Formula & Space group & System & measured & Method & Remark & Result \\
\hline
NaCa5Cr4Si5O20(AsO4) & I-4c2 & - & - & r2SCAN+U & - & bulk modulus 152 GPa \\
LiAgBeGeS4 & I-4 & Ga on Ge's site & - & the study of a defect (r2SCAN, against HSE06's band edges) & - & defect's formation energy in mid-gap, under the growth that favours it 0.09 eV \\
Zr4Be2Al2C7 & P-3m1 & - & - & DFT-r2SCAN & - & shear modulus 113 GPa; Young's modulus 284 GPa \\
MgTiV$_4$O$_9$ & P$\bar{3}$ & - & - & DFT-HSE06 & - & calculated band gap 1.92 eV \\
Ba$_2$WO$_5$ & Pnma & - & band gap = 3.9 eV (powder, UV-vis diffuse reflectance) & DFT-HSE06 & - & calculated least direct gap 4.42 eV; calculated band gap with spin-orbit coupling 4.33 eV; density 7.28 g/cm³; energy above competing phases -21 meV/atom \\
γ-Si$_3$N$_4$ & - & - & density = 4.03 g/cm³ (γ, spinel); Si3N4 (hexagonal): cohesive energy = 5.93 eV per atom (atomization energy from thermochemical data at 298 K) & r2SCAN+rVV10 & - & density 4.05 g/cm³; energy above competing phases 136 meV/atom; cohesive energy 6.01 eV/atom \\
Cs$_2$K$_2$MgIn$_2$As$_4$ & C2/m & - & - & r2SCAN+rVV10 & - & density 4.13 g/cm³; energy above competing phases 6 meV/atom; cohesive energy 2.74 eV/atom \\
LiPrO$_2$ & P2$_1$/c & - & - & DFT-r2SCAN & - & formation energy -2.97 eV/atom \\
ScHfW$_3$C$_5$ & P3m1 & single copper impurity atom & - & DFT-r2SCAN & - & heat of solution of Cu 3.00 eV; heat of solution of Cu at saturation 3.00 eV; change of volume by one atom of Cu 10.1 Å³; excess of the heat at saturation over that from the element 0.00 eV \\
ZrIn$_{26}$ & I4/mmm & - & - & DFT-PBEsol & - & net magnetic moment 0.00 μB/atom \\
Ca$_2$BiTaO$_6$ & R3 & - & - & DFT-r2SCAN & - & formation energy -2.79 eV/atom \\
CoAl$_3$ & C2/m & - & - & DFT-r2SCAN & - & bulk modulus 131 GPa \\
LaAu$_2$Si$_2$ & I4/mmm & V$_{\mathrm{La}}^{0}$ center & - & DFT-r2SCAN & - & change of the net moment by a vacancy 0.00 μB \\
Ca7Cu8NiO16 & Fmm2 & - & - & r2SCAN+U & - & largest atomic moment 1.69 μB; magnetisation 0.00 T; lead of parallel spins over the best other order -2 meV per magnetic atom \\
Ta$_2$Mn$_2$Co$_3$NiSb$_4$ & C2 & - & - & DFT-r2SCAN & - & bulk modulus 144 GPa \\
Ba$_2$Sc$_4$Os$_2$SnGe & Pmma & - & - & DFT-r2SCAN & - & density 6.70 g/cm³; energy above competing phases 6 meV/atom; cohesive energy 5.03 eV/atom; states at Fermi level 0.06 per eV per atom \\
Cs$_{10}$LaIr$_9$O$_{30}$ & R$\bar{3}$m & - & - & DFT-r2SCAN & - & density 6.86 g/cm³; energy above competing phases 1 meV/atom; cohesive energy 4.54 eV/atom \\
Sr$_2$PbBi$_2$Si$_3$O$_{12}$ & P$\bar{1}$ & - & - & DFT-r2SCAN & - & bulk modulus 55 GPa \\
K2Sn2O3 & I213 & - & - & r2SCAN+rVV10 & - & shear modulus 21 GPa; Young's modulus 50 GPa \\
TiC(10$\bar{1}$0) & P6$_3$/mmc & - & TiC (Fm-3m): work function = 3.4 eV & DFT-r2SCAN & - & work function 4.51 eV \\
AgTh$_2$Nb$_3$O$_{12}$ & C2/c & - & - & DFT-r2SCAN & - & bulk modulus 117 GPa \\
Li$_2$TlCa$_4$InO$_8$(100) & I4mm & against: TiO2 & - & r2SCAN+rVV10 & a learned potential puts a cut that couldn't be used 0.09 J/m² lower & semilocal ionisation energy 4.50 eV; semilocal electron affinity 4.03 eV \\
Ti$_4$WC$_4$ & I4/m & - & - & DFT-r2SCAN & - & net magnetic moment 0.00 μB/atom \\
Ti$_2$Fe$_3$Zn & P$\bar{3}$m1 & - & - & DFT-r2SCAN & - & density 6.78 g/cm³; energy above competing phases 138 meV/atom; cohesive energy 4.24 eV/atom; states at Fermi level 0.47 per eV per atom \\
Ni$_4$Zn$_3$Sn & C2/m & - & - & DFT-r2SCAN & - & surface energy of the lowest termination of the easiest face 0.81 J/m² \\
CsYCu$_2$OI$_4$ & P2/m & - & - & DFT-r2SCAN & - & density 4.96 g/cm³; cohesive energy 3.76 eV/atom \\
Ta$_2$VB$_4$(017) & Immm & - & - & DFT-r2SCAN & - & work function 4.24 eV \\
KSrSiTe$_3$ & Cmcm & - & - & DFT-r2SCAN & - & shear modulus 10 GPa; Young's modulus 25 GPa \\
Th$_4$HfGe$_3$ & I4/mcm & - & - & DFT-PBEsol & - & net magnetic moment 0.00 μB/atom \\
NaCdInI$_3$Br & Pnma & - & - & DFT-r2SCAN & - & shear modulus 8 GPa; Young's modulus 20 GPa \\
LiCd$_2$Al$_5$Te$_{10}$ & C2 & - & - & DFT-HSE06 & - & calculated band gap 2.58 eV \\
Co$_2$BeSi & Fm$\bar{3}$m & - & - & DFT-r2SCAN & - & net magnetic moment 0.00 μB/atom \\